Simulation summary

Cs3La2ScSe6 [C2/m] by r²SCAN+rVV10 => volume 33.4 Å³ per atom
Mn3Au4 [I4/mmm] by r²SCAN => volume 16.6 Å³ per atom
C18H16N14O2Zn [P-1] by r²SCAN+rVV10 => volume 9.2 Å³ per atom
La2ScPt4Zn3 [P-4m2] by r²SCAN => volume 19.9 Å³ per atom
TaW2 [I4/mmm] by r²SCAN => volume 16.5 Å³ per atom
La2NiPt [P21/m] by r²SCAN => volume 24.1 Å³ per atom
C8H20S2Si2 [P-1] by r²SCAN+rVV10 => volume 9.9 Å³ per atom
Mg2CuAl3 [P63/mmc] by r²SCAN => volume 16.8 Å³ per atom
GeSe [I4/m] by r²SCAN+rVV10 => volume 27.9 Å³ per atom [experiment: GeSe (Pnma): volume 22.57 Å³/atom (diffraction)]
C5H13NO7 [P21] by r²SCAN+rVV10 => volume 8.0 Å³ per atom [experiment: volume 8.33 Å³/atom (120 K, diffraction)]
Cu3TiSe4 [P-43m] by r²SCAN => volume 22.3 Å³ per atom
MgRh3Ir2 [C2/m] by r²SCAN => volume 14.2 Å³ per atom
Rh2NbIn [Fm-3m] by r²SCAN => volume 16.3 Å³ per atom
Na4Ag3Br8 [C2/m] by r²SCAN+rVV10 => volume 25.1 Å³ per atom
La3C2I3 [C2221] by r²SCAN+rVV10 => volume 29.6 Å³ per atom
Hf9Mo4P [P63/mmc] by r²SCAN => volume 19.8 Å³ per atom
ordered Rb0.5Na0.5ZnSb [P-3m1] by r²SCAN+rVV10 => volume 28.7 Å³ per atom
K3AgF6 [P21/c] by r²SCAN => volume 17.4 Å³ per atom
Ca2VPt3Si4 [P-4m2] by r²SCAN => volume 17.5 Å³ per atom
RbCuAlF6 [Pnma] by r²SCAN+U => volume 13.2 Å³ per atom
Sc5Ni2Pt [I4/mcm] by r²SCAN => volume 18.7 Å³ per atom
YPuNBr3 [C2/m] by r²SCAN+rVV10 => volume 26.1 Å³ per atom
BaTa(BF4)F6 [P2/c] by r²SCAN => volume 16.1 Å³ per atom
Rh2Zn3Ga2 [C2/m] by r²SCAN => volume 13.8 Å³ per atom